With HSE06+D3, we obtain for Mg3RuI8 [#186] a cell volume per atom of 30.7 Å³ per atom.
Calculations on CdBe3S4 [#121] with r2SCAN+rVV10 yield a cell volume per atom of 16.6 Å³ per atom.
With r2SCAN+rVV10, we obtain for CsK2LiBaMg3F12 [#63] a cell volume per atom of 13.5 Å³ per atom.
Calculations on BaTmCuS3 [#62] with r2SCAN yield a cell volume per atom of 23.5 Å³ per atom.
With r2SCAN, we obtain for Ti47VGe47Si [#6] a cell volume per atom of 15.9 Å³ per atom.
Calculations on Sr20TiO21 [#147] with r2SCAN yield a cell volume per atom of 16.8 Å³ per atom.
Calculations on RbBiO2 [#15] with HSE06 yield a cell volume per atom of 22.1 Å³ per atom.
Calculations on BaZn2As2 [#164] with r2SCAN yield a cell volume per atom of 24.1 Å³ per atom. Experimentally, BaZn2As2 (Pnma) has a volume of 23.19 Å³/atom (diffraction).
Calculations on ZrNb3N5 [#8] with r2SCAN yield a cell volume per atom of 11.7 Å³ per atom.
With r2SCAN+rVV10, we obtain for SrCaLaIn5As6 [#156] a cell volume per atom of 27.8 Å³ per atom.
Calculations on RhTl [P4/mmm] with r2SCAN+rVV10 yield a cell volume per atom of 17.5 Å³ per atom.
Calculations on Li4RuH4F [#2] with r2SCAN+rVV10 yield a cell volume per atom of 9.8 Å³ per atom.
With r2SCAN, we obtain for CaPdF4 [#140] a cell volume per atom of 13.4 Å³ per atom.
Calculations on RbYThTiO6 [#129] with r2SCAN+rVV10 yield a cell volume per atom of 14.3 Å³ per atom.
Calculations on Y16CuSi11 [#81] with r2SCAN yield a cell volume per atom of 24.2 Å³ per atom.
Calculations on Zr2Zn3 [#139] with r2SCAN yield a cell volume per atom of 17.4 Å³ per atom.
With r2SCAN+rVV10, we obtain for Mg4ZnS5 [I4/m] a cell volume per atom of 17.2 Å³ per atom.
Calculations on BaLaTh2Sb3Te [#123] with r2SCAN yield a cell volume per atom of 35.1 Å³ per atom.
Calculations on magnesium selenide [#36] with r2SCAN yield a cell volume per atom of 25.6 Å³ per atom.
Calculations on Mg2Zn22S23 [#6] with r2SCAN yield a cell volume per atom of 19.9 Å³ per atom.
Calculations on TlCrO4Cl [#85] with r2SCAN+U yield a cell volume per atom of 17.8 Å³ per atom.
Calculations on Ta3C [R-3m] with r2SCAN yield a cell volume per atom of 15.1 Å³ per atom.
With r2SCAN+rVV10, we obtain for TlBi4S7 [#164] a cell volume per atom of 25.8 Å³ per atom.
With r2SCAN+rVV10, we obtain for Cs2Co6Ni9In13Sb4 [R-3m] a cell volume per atom of 19.6 Å³ per atom.
With r2SCAN, we obtain for LiAlSi2As4 [I-4] a cell volume per atom of 21.6 Å³ per atom.
Calculations on HoIrSn [#189] with r2SCAN yield a cell volume per atom of 20.7 Å³ per atom.
Calculations on Ti24Ge5N21 [P3m1] with r2SCAN yield a cell volume per atom of 10.6 Å³ per atom.
With r2SCAN, we obtain for ZrPtGe [#187] a cell volume per atom of 20.2 Å³ per atom. As measured, ZrPtGe (Pnma) has a volume of 16.91 Å³/atom (295 K, diffraction).
Calculations on HfPO3N [#76] with r2SCAN yield a cell volume per atom of 9.7 Å³ per atom.
With r2SCAN+rVV10, we obtain for magnesium polonide [#216] a cell volume per atom of 36.4 Å³ per atom.
With rev-vdW-DF2, we obtain for Pb2TeI2 [#166] a cell volume per atom of 39.4 Å³ per atom.
With r2SCAN, we obtain for Li4Mg5Ta2O12 [#5] a cell volume per atom of 9.7 Å³ per atom.